First-principles data

According to optB86b-vdW, NaLiEr2Te4 (space group R-3m) has an E_f of -1.31 eV/atom.
According to r²SCAN+rVV10, Sr3La2I12 (space group P6/m) has an E_f of -1.75 eV/atom.
According to r²SCAN, Mg2V2O7 (space group C2/m) has a theoretical direct gap Eg^dir of 3.03 eV.
At the PBEsol+DMFT at 600 K, paramagnetic level, Li2TcBr6 (space group R-3) shows a largest equal-time local moment along one axis in DMFT of 3.06 μB and a largest screened local moment along one axis from paramagnetic DMFT of 2.8 μB.
According to r²SCAN, Ti4Ag (space group I4/mmm) (NM calculation) has an E_f of 0.02 eV/atom.
At the r²SCAN level, Rb6AuO2I (space group Fm-3m) shows an atomic volume of 34.1 Å^3/atom.
At the PBE level, NaI (space group P63/mmc) shows a shear modulus of 3 GPa and a tensile modulus of 8 GPa. Experimentally, NaI (Fm-3m) has a Young's modulus of 22 GPa. Experimentally, NaI (NaCl structure, Fm-3m) has a shear modulus of 8.59 GPa (polycrystal, 298 K, Voigt-Reuss-Hill average of single-crystal constants, from single-crystal elastic constants).
According to r²SCAN+U, LiNiO2 (space group Pmmn) (remark: the crystal is unstable) has a reaction energy for O2 evolution of 2.01 eV per molecule.
At the r²SCAN level, antifluorite K2O shows an atomic volume of 21.5 Å^3/atom. In experiments on it, the volume is 22.22 Å³/atom (diffraction).
At the r²SCAN level, Rb2MnS2 (space group P42/mcm) shows a maximum on-site magnetic moment of 4.09 μB, a magnetization of 0.00 T and an energy of the lowest non-ferromagnetic order relative to the ferromagnetic state of -161 meV per magnetic atom.
According to HSEsol, RbLi2PS4 (space group I-42m) has an atomic volume of 21.8 Å^3/atom.
According to PBE, Na3CuF6 (space group P21/c) has an atomic volume of 12.8 Å^3/atom.